First-principles data

DFT (r2SCAN) run on orthorhombic Ba2AuN (barium gold nitride) (Cmcm), under biaxial strain of -1% in the (001) plane finished: computed energy gap = 0.00 eV
GFN1-xTB (tight binding) run on Nb2Se (P4/nmm), -2% biaxial strain in the (001) plane (remark: doubtful: it relaxed to a cell whose proportions differ from the given one's by over 8%) finished: computed energy gap = 0.00 eV
rMS-RPBEl run on GeSe (P63/mmc), at 0.5 GPa finished: computed energy gap = 0.00 eV; vs lab value: GeSe (Pnma) at ambient pressure: band gap 1.08 eV (powder, optical reflectance)
hybrid DFT (HSE06) run on PbCd2ZnSe4 (P1), P1 order with 54% unlike pairs finished: computed energy gap = 1.61 eV
hybrid DFT (HSE06) run on triclinic GaAgCl3Br (P1) finished: computed energy gap = 4.58 eV
HSE12s+SOC run on orthorhombic Lu2ZnSi2 (lutetium zinc silicide) (Immm) finished: computed energy gap = 0.00 eV
optB88-vdW run on orthorhombic intermetallic BaCu2Bi4 (Cmmm), lattice fixed to that of BaAu2Bi4 finished: computed energy gap = 0.00 eV
GW (G0W0@HSE06) run on monoclinic ZrMoWO8 (zirconium molybdenum tungsten oxide) (Cm) finished: computed energy gap = 5.04 eV
HSE06+D3(BJ) run on trigonal Zr3S2Se2Te2 (P-3m1), under biaxial strain of -1% in the (0001) plane finished: computed energy gap = 0.00 eV
DFT (LDA) run on monoclinic PdGeS2Se (C2/m), +1.5% (010) biaxial strain, out-of-plane dimension fixed finished: computed energy gap = 0.96 eV
hybrid DFT (HSE06) run on monoclinic ordered Ga2Se2Te0.5S0.5 (C2/m) finished: computed energy gap = 0.00 eV
DFT-PBEsol run on tetragonal sodium lanthanum titanate (NaLaTi2O6) (P4/mmm), under biaxial strain of +2% in the (100) plane finished: computed energy gap = 1.85 eV
hybrid DFT (HSE06) run on trigonal Ti3Pt2NiSi3 (titanium platinum nickel silicide) (P3m1) finished: computed energy gap = 1.34 eV
hybrid DFT (HSE06) run on KScSeTe (R3m) finished: computed energy gap = 1.70 eV
DFT-PBEsol run on Ga5NPAs3 (Cm), at 6 GPa (remark: doubtful: the gap is so narrow that the bands may be crossed or inverted) finished: computed energy gap = 0.05 eV
DFT-PBEsol run on cubic intermetallic Mn7Pb (Fm-3m) (remark: doubtful) finished: computed energy gap = 0.00 eV